Calculated properties

PBEsol run on tetragonal barium peroxide (I4/mmm), uniaxial strain ∥ [001]: +1.5% (remark: without LO-TO splitting) finished: maximum zone-center phonon frequency (no LO-TO splitting) = 908 1/cm; vs experimental value: unstrained BaO2 (I4/mmm): highest zone-centre phonon = 843 cm⁻¹ (powder, Raman)
PBEsol run on orthorhombic MgCr2O5 (Cmcm), same cell size and shape as MgV2O5 finished: density of states N(E) averaged over approximately EF ± 0.4 eV = 0.357 states/eV per atom, spin polarisation in the vicinity of the Fermi level = 93.36 %, maximum local spin moment = 1.921 Bohr magnetons